DFT results

Crystal; Space group; Case; Method; Remark; Result; measured
Al₂InTi₇B₈Sb; P3m1; -; DFT (r2SCAN); -; "mean surface energy of the equilibrium morphology 0.39 J/m²; Wulff area fraction of the main facet family 89 %; elongation of the Wulff shape 1"; -
Sn₅ZnHg₆Cu₁₁BTe₂₄; P1; -; HSEsol; -; calculated energy gap 0.53 eV; -
Pt5Au3Al; C2/m; -; DFT (r2SCAN); -; E_form -0.27 eV per atom; -
Sn₂Ca₃O₇; Pnma; -; DFT (r2SCAN); -; atomic volume 13.1 Å³/atom; -
ZnCdK₂P₂; Pmmn; -; hybrid DFT (HSE06); -; calculated energy gap 1.28 eV; -
Sn₄Au₄Hf₃; I4̄2m; -; DFT (r2SCAN); -; "mass density 11.32 g/cm^3; formation energy ΔEcp relative to the most competing phases -35 meV per atom; atomisation energy per atom 4.60 eV per atom"; -
RuP₄O₁₁; P1̄; -; r²SCAN+rVV10; -; "mass density 3.35 g/cm^3; formation energy ΔEcp relative to the most competing phases 75 meV per atom; atomisation energy per atom 5.23 eV per atom"; -
PdV2O6; P-1; -; r²SCAN+U+rVV10; -; E_form -1.90 eV per atom; -
Ca₂LiICl₄(001) slab; P1̄; -; r²SCAN+rVV10; -; surface energy per unit area 0.09 J/m²; -
CdTe; P4/nmm; -; hybrid DFT (HSE06); -; calculated energy gap 1.19 eV; CdTe (cubic, F-43m): band gap 1.45 eV
W₁₁TaTi₈N₂₀(001) slab; Pm; -; DFT (r2SCAN); -; surface energy per unit area 2.59 J/m²; -
TiNiO₃; R3c; -; r²SCAN+U; -; net magnetization 0.00 μB/atom; TiNiO3 (R-3): saturation moment per atom 0.446 μB (in a saturating field, 1.5 K, pulsed-field magnetisation)
Ni₅Co₂; C2/c; -; DFT (r2SCAN); -; incompressibility 221 GPa; -
OsRe₁₇GeAs₄₁; Cm; -; r²SCAN+rVV10; -; E_form -0.11 eV per atom; -
Sc2Pt; Pnma; (210) surface; DFT (r2SCAN); -; surface energy per unit area 1.49 J/m²; -
Al₈In₁₀ZnSiP₂₀; P1; -; r²SCAN+rVV10; -; calculated energy gap 1.80 eV; -
cubic NiP2; Pa-3; -; DFT-LDA; -; net magnetization 0.00 μB/atom; -
Pd₁₆Hf₆Si₇; Fm3̄m; -; DFT (r2SCAN); -; incompressibility 195 GPa; -
MgTaCoOs; F-43m; (111) surface; DFT (r2SCAN); -; surface energy per unit area 2.46 J/m²; -
Fe2CoSn; Cmcm; -; DFT (r2SCAN); -; "mass density 8.52 g/cm^3; formation energy ΔEcp relative to the most competing phases 191 meV per atom; atomisation energy per atom 4.25 eV per atom; DOS(EF) 0.44 per eV per atom"; -
Pt3Ga2Si4; P-3m1; -; DFT (r2SCAN); -; E_form -0.54 eV per atom; -
Ta₇Yb₂NaC₈; P3̄m1; NM calculation; DFT (r2SCAN); -; E_form -0.56 eV per atom; -
Dy5Os2O12; C2/m; -; DFT (r2SCAN); -; "mass density 9.27 g/cm^3; formation energy ΔEcp relative to the most competing phases 4 meV per atom"; -
Bi₁₃O₂₀(0001) slab; R3; -; DFT (r2SCAN); may be polar; surface energy per unit area 0.55 J/m²; -